Computed values

LAK run on La2RuAlO6 (Fm-3m) finished: net spin moment = 0.10 μ_B/atom
PBEsol run on HfNiGeSi (Pmn2_1), under biaxial strain of +1.2% in the (010) plane finished: maximum first-shell bond length around nickel = 2.436 angstrom, ε⊥ (normal to the (010) plane) = -1.200 %
PBEsol run on TaNbCN (P3m1), under biaxial strain of -1.2% in the (11-20) plane finished: length of lattice vector a = 3.231 angstrom, unit-cell edge length c = 5.781 angstrom, crystallographic density Dx = 9.377 g cm⁻³, mean nearest-neighbour (NN) spacing = 2.014 angstrom, shortest bond length from Nb to its first coordination sphere = 2.024 angstrom, maximum first-shell bond length around niobium = 2.103 angstrom
r2SCAN run on B1 zirconium mononitride, under biaxial strain of +1.5% in the (001) plane finished: cell volume per atom = 12.3 Å3/atom [experiment: unstrained ZrN (Fm-3m): volume = 11.99 Å³/atom (diffraction)]
PET-MAD-S 1.6 (machine-learned potential) run on WV3As4 (P-3m1) (remark: without LO-TO splitting) finished: highest-frequency Γ mode without LO–TO splitting = 345 cm⁻¹
PBEsol run on Ti2NbMoS8 (C2/m), under biaxial strain of -1% in the (100) plane finished: length of lattice vector a = 11.46 angstrom, b lattice parameter = 6.805 angstrom, unit-cell edge length c = 6.562 angstrom, crystallographic density Dx = 4.198 g cm⁻³, mean nearest-neighbour (NN) spacing = 2.407 angstrom, shortest bond length from Nb to its first coordination sphere = 2.437 angstrom
PET-OMat-S+D3(BJ) (machine-learned potential) run on GeSi2O6 (C222), +2% uniaxial strain along [100], other dimensions held finished: E(ε) − E(0) = 3.451 meV/atom, axial stress under uniaxial loading (tensile positive) = 3.728 GPa
PBE run on BiSbS3, two-dimensional structure, uniaxial ΔL/L0 = +1.5% along the in-plane direction orthogonal to a shortest lattice vector (remark: doubtful) finished: ionization potential (IP) = 6.11 eV
LDA run on Na2Ga2SSe3 (P3m1), on the lattice of In2Ga2SSe3 finished: DOS near EF (about ±0.2 eV) = 1.038 states/eV per atom
PBE run on TaWC (P3m1) finished: DOS near EF (about ±0.2 eV) = 0.336 states/eV per atom, mean Fermi speed = 6.568 10⁵ m/s
rev-vdW-DF2 run on SiTe3O (Cm) finished: cell volume per atom = 26.1 Å3/atom
PBEsol+D3(BJ) run on ordered In0.25Ga0.75Sb (P3m1), under biaxial strain of -3% in the (0001) plane finished: E(ε) − E(0) = 20.72 meV/atom, mean in-plane stress σ∥ (positive = tensile) = -3.836 GPa
PET-OMAD-S (machine-learned potential) run on MgO (magnesia) (Pm-3n), under biaxial strain of -2% in the (001) plane finished: E(ε) − E(0) = 7.659 meV/atom, mean in-plane stress σ∥ (positive = tensile) = -4.296 GPa
PBEsol run on ordered In0.5Ga0.5P (P3m1) finished: ΔHf = -0.26 eV/atom
r2SCAN run on Sc4GaN5 (R-3m) finished: calculated minimum direct band gap = 1.761 eV
PET-MAD-S 1.6 (machine-learned potential) run on RuSe2 (ruthenium diselenide) (Pnnm), at the lattice parameters of FeSe2 finished: arithmetic mean of the Voigt and Reuss shear moduli = 115.6 GPa, polycrystalline Young's modulus (Hill) = 298.6 GPa, ν (Hill average) = 0.292, longitudinal wave velocity of the polycrystalline aggregate = 6.735 km/s, polycrystalline transverse sound velocity = 3.651 km/s, θD from elastic constants = 476.1 K
HSE06@PBE run on HfSi5N8 (I-4) finished: calculated VBM–CBM gap = 4.79 eV
PBEsol run on ordered W0.5Mo0.5O3 (P4cc), under biaxial strain of -2.4% in the (001) plane finished: ε⊥ (normal to the (001) plane) = 1.172 %
PBE run on cristobalite-like boron orthophosphate, under biaxial strain of -1% in the (001) plane (remark: without LO-TO splitting) finished: highest-frequency Γ mode without LO–TO splitting = 1086 cm⁻¹
PBE run on HfO2 (hafnium dioxide) (Pbca) finished: length of lattice vector a = 5.173 angstrom, b lattice parameter = 5.317 angstrom, unit-cell edge length c = 10.18 angstrom, crystallographic density Dx = 9.985 g cm⁻³, mean nearest-neighbour (NN) spacing = 2.103 angstrom, shortest bond length from Hf to its first coordination sphere = 2.060 angstrom [experiment: a = 5.06, b = 10.017, c = 5.228 Å (diffraction, on the paper's own axes); HfO2 (tetragonal, P42/nmc): density = 10 g/cm³ (high-temperature form)]
PBE+D3 run on 14H-carborundum (P3m1), under biaxial strain of -1.5% in the (10-10) plane finished: effective mass of electrons = 0.45 mₑ [experiment: unstrained SiC (phase not stated): electron mass = 0.6 m_e (mean value)]
MACE-MPA-0+D3(BJ) (machine-learned potential) run on ordered Ga0.5Al0.5Sb (R3m) finished: cell volume per atom = 28.8 Å3/atom
PBEsol run on HgAs2O6 (P-31m) finished: length of lattice vector a = 4.907 angstrom, unit-cell edge length c = 5.009 angstrom, crystallographic density Dx = 7.097 g cm⁻³, mean nearest-neighbour (NN) spacing = 1.911 angstrom, shortest bond length from As to its first coordination sphere = 1.853 angstrom, maximum first-shell bond length around arsenic = 1.853 angstrom [experiment: a = 4.84, c = 4.98 Å (PbSb2O6 type)]
HSE06@PBE run on gamma-Si3N4 (Fd-3m) finished: calculated VBM–CBM gap = 4.75 eV [experiment: band gap = 4.8 eV (c (cubic))]
PBE run on Mo6IrAu (Pm-3), under biaxial strain of +3% in the (110) plane finished: DOS near EF (about ±0.2 eV) = 1.034 states/eV per atom, E(ε) − E(0) = 26.29 meV/atom, mean in-plane stress σ∥ (positive = tensile) = 8.938 GPa
GW (G0W0 from PBE) run on ordered Ti0.5Zr0.5O2 (I-4m2) finished: calculated minimum direct band gap = 4.059 eV [experiment: Ti0.5Zr0.5O2 (alloy, Pbcn): band gap = 3.65 eV (diffuse reflectance at room temperature)]
GLLB-SC run on ordered Ga0.5Al0.5As (P3m1) finished: directionally averaged hole effective mass (harmonic mean) = 0.206 mₑ
PBEsol run on HfVSi4 (Amm2), under +6.75% shear between [100] and [010] finished: DOS near EF (about ±0.2 eV) = 0.540 states/eV per atom, E(ε) − E(0) = 23.21 meV/atom, shear stress τ = 7.814 GPa
PBEsol run on HfZr2VN4 (C2/m) finished: net spin moment = 0.12 μ_B/atom
LAK run on CuMnO2 (P-1), P = 5 GPa finished: effective mass of electrons = 1.04 mₑ
LDA run on BaSnZr2O6 (I-42m) (remark: doubtful: it includes the strain energy of another functional's geometry) finished: ΔHf = -3.22 eV/atom
r2SCAN run on ordered In0.2Al0.8P0.5Sb0.5 (Cm) finished: ΔHf = -0.39 eV/atom